Compound	Space group	System	observed	Functional	Remark	Result
Rb₂TeCl₆	I4/m, no. 87	-	-	vdW-DF3-opt1	doubtful	hole mass (harmonic mean over directions) 1.686 m_e
In₃GaP₃As	Cm, no. 8	+2.4% biaxial strain in the (001) plane	-	PBEsol	-	energy relative to the unstrained cell 9.533 meV/atom; mean in-plane stress, positive in tension 2.520 GPa
Sr₂NiO₂F₂	I4/mmm, no. 139	-	-	r2SCAN	-	volume 14.1 Å³/atom
CoCuGa₂	I4̄m2, no. 119	-	-	HSE12s	-	theoretical band gap 0.00 eV
K2TlAsI6	R3	-	-	PBEsol	without LO-TO splitting	highest zone-center phonon 138 cm-1
BaTa₂P₂	I4/mmm, no. 139	-	-	HSE06	-	lowest optical phonon at the zone centre (negative if imaginary) 77.09 cm⁻¹
ZrAgZn	P-6m2	-	-	LDA	-	formation energy -0.25 eV/atom
Sc₂ZrZnN	P4/mmm, no. 123	-	-	PET-OMat-S (machine-learned potential)	without LO-TO splitting	highest zone-center phonon 541 cm-1
Y₄O	Pm3̄m, no. 221	-	-	r2SCAN	doubtful	density of states within about 0.2 eV of the Fermi level 1.267 states/eV per atom
NbSnS₂Se₂	P3̄m1, no. 164	-	-	rVV10	-	elastic constant C33 44.12 GPa; elastic constant C44 13.37 GPa; Poisson's ratio (Hill average) 0.252
Sr₆Al₄As₅P₃	P1, no. 1	-	-	r²SCAN+D3(BJ)-ATM	-	electron effective mass 0.69 m_e
Mg₂AuCu	Fm3̄m, no. 225	-	-	LDA	-	elastic constant C44 69.08 GPa; Poisson's ratio (Hill average) 0.338
MgZn₇S₆Se₂	P3m1, no. 156	-	-	PBEsol	-	bulk modulus 72 GPa
PtAl4Si	P4/mmm	-	-	AM05	-	density of states within about 0.2 eV of the Fermi level 0.270 states/eV per atom
W₂Co₆AlCu₃	I4mm, no. 107	-	-	PET-OMat-S (machine-learned potential)	-	formation energy 0.04 eV/atom
MgY₂Te₄	R3̄m, no. 166	on the lattice of MgBi2Te4	-	HSE06+D3	-	theoretical band gap 1.74 eV
TiMnRhGe	F4̄3m, no. 216	-1.6% biaxial strain in the (001) plane	-	LDA	-	energy relative to the unstrained cell 8.855 meV/atom; mean in-plane stress, positive in tension -7.103 GPa
CuIn₂SnBi	P3m1, no. 156	-	-	HSE06	-	volume 25.8 Å³/atom
rutile RuO₂	-	-2.25% biaxial strain in the (001) plane	unstrained RuO2 (P42/mnm): volume 10.45 Å³/atom (diffraction)	PBEsol	-	volume 10.0 Å³/atom
V₃Nb	P4/mmm, no. 123	-	-	PBEsol	doubtful	resistivity at 300 K 33.3 μΩ cm
LaNiZnSi	R3m, no. 160	-	-	PET-OMat-S (machine-learned potential)	-	lowest optical phonon at the zone centre (negative if imaginary) 106.3 cm⁻¹
B₂AsSb	R3m, no. 160	+0.8% biaxial strain in the (0001) plane	-	PBEsol+D3	-	energy relative to the unstrained cell 1.718 meV/atom; mean in-plane stress, positive in tension 2.391 GPa
delafossite AgInO2	R-3m	-	volume 14.63 Å³/atom (diffraction)	r²SCAN-L	-	volume 15.0 Å³/atom
Ni₂GaSi	P6₃/mmc, no. 194	-	-	r2SCAN	-	volume 12.1 Å³/atom